First-principles data

compound  space group  case  method  remark  theoretical bandgap energy [eV]  observed
Nb1 Ta2 W3  P4/mmm  -  LDA (VWN)  -  0.00  -
As2 Hf1 Ni1 Sr1  I-4m2  -  r2SCAN+rVV10  doubtful: the gap is so narrow that the bands may be crossed or inverted  0.08  -
magnesium oxide  -  -  PBEsol  -  4.65  band gap = 7.7 eV (approximate)
C2 Ge1 Si1  P-6m2  under an applied pressure of 1.5 GPa  r2SCANh  -  2.19  -
K1 La2 Nb1 O6  C2/m  -  r²SCAN  -  4.22  -
Ge2 S1 Sn1 Te2  P3m1  -  r²SCAN  -  0.64  -
C1 Hf1 N1 Zr1  Pmn21  -  PBEsol  -  0.00  -
Al2 Ba2 Se5  P-3m1  -  SCAN  -  2.11  -
RuPtAgAl3  Amm2  -  PBEsol  -  0.00  -
Bi6WO12  R-3  +4.5% shear strain between [1-100] and [11-20]  HSE06  -  3.36  -
AcInSe2  R-3m  -  PBEsol+SOC  -  1.20  -
α-cristobalite gallium phosphate  -  -  r²SCAN  -  5.36  GaPO4 (P3121): band gap = 7.1 eV